| Crystal | Space group | System | Functional | Mean atomic volume [Å³ per atom] | experiment |
|---|---|---|---|---|---|
| Cu3W | P4/mmm, tetragonal | - | MACE-MPA-0 (machine-learned potential) | 13 | - |
| SnHf2S4Te2 | P3m1, trigonal | -0.8% biaxial strain in the (0001) plane | rev-vdW-DF2 | 25 | - |
| ordered Si0.5Ge0.5 | I-4m2, tetragonal | - | DFT-r2SCAN | 17 | - |
| Y3Cd2 | P4/mmm, tetragonal | at 6 GPa | OFR2 | 24 | - |
| CdSnTeSe | P4/mmm, tetragonal | - | DFT-PBEsol | 27 | - |
| Zn4Cu2La3 | C2/m, monoclinic | - | DFT-HSE06 | 22 | - |
| Cr2S3Se | P3m1 | - | optB88-vdW | 17 | - |
| Li2O | Pnma | +1.5% biaxial strain in the (100) plane | SevenNet-l3i5+D3(BJ) (machine-learned potential) | 7 | unstrained Li2O (Fm-3m): volume = 8.23 Å³/atom (diffraction) |